Computed values

DFT-PBEsol predicts that KHgH$_2$S$_2$ (P-4m2) (P = 8 GPa) has a unit-cell edge length a of 5.228 Å, a lattice parameter c of 3.399 Å, a mass per unit volume of 5.467 g/cm³, a mean NN distance of 1.817 Å and a mean Hg-site bond distance (CN = 8) of 2.814 Å. DFT-PBEsol predicts that rhombohedral perovskite KNbO$_3$ (-1% axial strain in the [11-20] direction) has a unit-cell edge length a of 5.665 Å, a lattice parameter c of 6.957 Å, a mass per unit volume of 4.674 g/cm³, a mean NN distance of 2.068 Å, a distance from niobium to the closest atom in its first coordination shell of 1.875 Å and a longest Nb–X distance (X = first-shell neighbor) of 2.171 Å. Experiment gives unstrained KNbO3 (orthorhombic, Amm2) a density of 4.621 g/cm³ (single crystal). rev-vdW-DF2 gives Sn$_2$OF$_2$ (C2/m) (biaxial ε$_∥$ = -1%, (001) plane) a unit-cell edge length a of 9.118 Å, a b-axis length of 7.828 Å, a lattice parameter c of 5.224 Å, a mass per unit volume of 5.246 g/cm³, a mean NN distance of 2.139 Å and a distance from oxygen to the closest atom in its first coordination shell of 2.079 Å. As measured, Sn2OF2 (C2/m) has a = 9.296, b = 8.076, c = 5.074 Å (diffraction structure determination, on the paper's own axes). As measured, unstrained Sn2OF2 (C2/m) has a density of 5.11 g/cm³ (single crystal, measured density). PBE+D3(BJ) predicts that TaMoS$_4$ (P-3m1) has a unit-cell edge length a of 3.227 Å, a lattice parameter c of 24.02 Å, a mass per unit volume of 6.210 g/cm³ and a mean NN distance of 2.433 Å. DFT-PBE gives ordered Mg$_{0.75}$Cd$_{0.25}$O (Pm-3m) a unit-cell edge length a of 4.436 Å, a mass per unit volume of 4.742 g/cm³, a mean NN distance of 2.218 Å, a distance from cadmium to the closest atom in its first coordination shell of 2.218 Å and a longest Cd–X distance (X = first-shell neighbor) of 2.218 Å. DFT-PBE predicts that TmCr$_4$Al$_8$ (I4/mmm) has a unit-cell edge length a of 8.900 Å and a lattice parameter c of 5.049 Å. DFT (LDA) gives MnFe$_3$ (C2/m) (+0.75% axial strain in the [100] direction) a unit-cell edge length a of 8.013 Å, a b-axis length of 2.395 Å, a lattice parameter c of 4.143 Å, a mass per unit volume of 9.445 g/cm³, a mean NN distance of 2.391 Å and a distance from iron to the closest atom in its first coordination shell of 2.388 Å. DFT-r2SCAN gives ordered GaAs$_{0.75}$Sb$_{0.25}$ (R3m) (biaxial ε$_∥$ = -1.6%, (0001) plane) a unit-cell edge length a of 4.027 Å, a lattice parameter c of 40.41 Å, a mass per unit volume of 5.490 g/cm³, a mean NN distance of 2.465 Å, a distance from arsenic to the closest atom in its first coordination shell of 2.441 Å and a longest As–X distance (X = first-shell neighbor) of 2.463 Å. DFT-PBE gives ordered Ge$_{1.5}$Si$_{1.5}$N$_4$ (Pm) (biaxial ε$_∥$ = -3%, (001) plane) a unit-cell edge length a of 7.668 Å, a b-axis length of 2.935 Å, a lattice parameter c of 7.986 Å, a mass per unit volume of 4.342 g/cm³, a mean NN distance of 1.760 Å and a distance from silicon to the closest atom in its first coordination shell of 1.730 Å. DFT (LDA) gives ordered Si$_{0.5}$Ge$_{0.5}$ (P3m1) a unit-cell edge length a of 3.901 Å, a lattice parameter c of 19.07 Å, a mass per unit volume of 3.992 g/cm³, a mean NN distance of 2.377 Å and a minimum distance from Si to any other atom of 2.344 Å. DFT-PBEsol gives CoFe (Imma) a unit-cell edge length a of 2.784 Å, a b-axis length of 3.949 Å, a lattice parameter c of 7.932 Å, a mass per unit volume of 8.742 g/cm³, a mean NN distance of 2.411 Å and a distance from cobalt to the closest atom in its first coordination shell of 2.411 Å. In experiments on CoFe (phase not stated), the density is 8.3 g/cm³ (Permendur, nominal 50% Co). DFT-PBEsol gives Zn$_4$ZrP$_2$As$_2$ (P4/mmm) a unit-cell edge length a of 3.900 Å, a lattice parameter c of 11.36 Å, a mass per unit volume of 5.424 g/cm³ and a mean NN distance of 2.455 Å. DFT (LDA) predicts that TaNbC2 (R-3m) (+1.5% biaxial strain in the (0001) plane) has a unit-cell edge length a of 3.165 Å, a lattice parameter c of 15.13 Å, a mass per unit volume of 11.31 g/cm³, a mean NN distance of 2.216 Å, a distance from carbon to the closest atom in its first coordination shell of 2.211 Å and a longest C–X distance (X = first-shell neighbor) of 2.229 Å. rev-vdW-DF2 predicts that Ge2SbGaTe5 (P3m1) (at 3 GPa) has a unit-cell edge length a of 4.122 Å, a lattice parameter c of 16.28 Å, a mass per unit volume of 6.756 g/cm³, a mean NN distance of 2.889 Å, a distance from germanium to the closest atom in its first coordination shell of 2.898 Å and a longest Ge–X distance (X = first-shell neighbor) of 2.937 Å. DFT-PBE gives PtNi$_3$Si$_4$ (Pmc2$_1$) (biaxial ε$_∥$ = -1.5%, (001) plane) a unit-cell edge length a of 3.359 Å, a b-axis length of 11.36 Å, a lattice parameter c of 5.379 Å, a mass per unit volume of 7.826 g/cm³, a mean NN distance of 2.309 Å and a distance from platinum to the closest atom in its first coordination shell of 2.382 Å. DFT-r2SCAN predicts that NiAs-type CrTe (P63/mmc) (-1% uniaxial strain along [11-20]) has a unit-cell edge length a of 4.135 Å, a lattice parameter c of 6.453 Å, a mass per unit volume of 6.292 g/cm³, a mean NN distance of 2.867 Å, a distance from tellurium to the closest atom in its first coordination shell of 2.867 Å and a longest Te–X distance (X = first-shell neighbor) of 2.888 Å. In the lab, unstrained CrTe (P63/mmc) shows a = 3.981 Å. DFT-PBEsol gives CoCu$_3$Al$_5$ (P2/m) a unit-cell edge length a of 4.961 Å, a b-axis length of 4.047 Å, a lattice parameter c of 6.798 Å, a mass per unit volume of 4.681 g/cm³, a mean NN distance of 2.383 Å and a conventional-cell β of 92.16 degrees. DFT-PBE predicts that SnGeSi$_{10}$ (Cm) (biaxial ε$_∥$ = -3.6%, (010) plane) has a unit-cell edge length a of 19.80 Å, a b-axis length of 4.034 Å, a lattice parameter c of 6.592 Å, a mass per unit volume of 3.159 g/cm³, a mean NN distance of 2.329 Å and a distance from tin to the closest atom in its first coordination shell of 2.497 Å. DFT-r2SCAN predicts that RbSr$_3$AsSe$_2$ (P4/mmm) (biaxial ε$_∥$ = -2%, (001) plane) has a unit-cell edge length a of 6.369 Å, a lattice parameter c of 6.177 Å, a mass per unit volume of 3.851 g/cm³, a mean NN distance of 3.102 Å, a distance from arsenic to the closest atom in its first coordination shell of 3.089 Å and a longest As–X distance (X = first-shell neighbor) of 3.185 Å. DFT-r2SCAN predicts that Nb$_2$TiWO$_8$ (Cm) (+0.75% axial strain in the [001] direction) has a unit-cell edge length a of 12.49 Å, a b-axis length of 3.987 Å, a lattice parameter c of 6.425 Å, a mass per unit volume of 5.949 g/cm³, a mean NN distance of 1.916 Å and a distance from titanium to the closest atom in its first coordination shell of 1.838 Å. DFT-PBE predicts that SnGe3Si2N8 (Pm) (-0.5% biaxial strain in the (010) plane) has a unit-cell edge length a of 7.997 Å, a b-axis length of 3.103 Å, a lattice parameter c of 8.098 Å, a mass per unit volume of 4.791 g/cm³, a mean NN distance of 1.807 Å and a distance from germanium to the closest atom in its first coordination shell of 1.842 Å. PBE+U gives Ba$_3$ZnMnO$_6$ (R-3c) a unit-cell edge length a of 10.20 Å and a lattice parameter c of 11.26 Å. DFT-PBE gives GaAlAsBi (Pmm2) (-1% axial strain in the [001] direction) a unit-cell edge length a of 4.307 Å, a b-axis length of 4.320 Å, a lattice parameter c of 6.047 Å, a mass per unit volume of 5.618 g/cm³, a mean NN distance of 2.590 Å and a distance from arsenic to the closest atom in its first coordination shell of 2.537 Å. DFT-PBEsol predicts that Ga2AlN3 (P3m1) (-1% biaxial strain in the (11-20) plane) has a unit-cell edge length a of 3.140 Å, a lattice parameter c of 15.22 Å, a mass per unit volume of 5.284 g/cm³, a mean NN distance of 1.908 Å, a distance from gallium to the closest atom in its first coordination shell of 1.924 Å and a longest Ga–X distance (X = first-shell neighbor) of 1.948 Å.